compound  space group  system  measured  method  volume [Å3/atom]
WNi  Cmcm  -  -  PET-OMat-S (machine-learned potential)  13
orthorhombic Ta3Mn3Ir3Al2Tl  No. 44  -1.5% biaxial strain in the (001) plane  -  HSE06  14
tetragonal MgCl2  No. 136  -  MgCl2 (P-3m1): volume 22.68 Å³/atom (diffraction)  MACE-MPA-0 (machine-learned potential)  22
trigonal Co7Al2  No. 164  -  -  r²SCAN  11
tetragonal MgZn4O5  No. 139  -  -  PBEsol  10
In2SeMoO8  Cmmm  -  -  HSE06  12
trigonal In2GaAl3Sb6  No. 156  -  -  PBEsol  31
monoclinic Cs2Al2P2S  No. 12  -  -  HSE12s+SOC  28
tetragonal Li4NiZn3  No. 123  -  -  r²SCAN  13
α-AgGaO2  R-3m  -3% uniaxial strain along [0001]  unstrained AgGaO2 (Pna21): volume 13.59 Å³/atom (293 K, diffraction)  PET-MAD-S 1.6 (machine-learned potential)  12
trigonal silver fulminate (AgNCO)  -  -  volume 16.27 Å³/atom (diffraction)  HSE06  18
rhombohedral SrNiCuZn  No. 160  -  -  r²SCAN  20
rutile SnO2  P42/mnm  -  volume 11.92 Å³/atom (diffraction)  MS2  12
cubic VSi  No. 198  -  -  r²SCAN  13
triclinic Cd2SnPbGe2P2As2  No. 1  -0.8% biaxial strain in the (100) plane  -  r²SCAN  24
hexagonal Zr4GaGeC2  No. 187  -  -  HSE06  17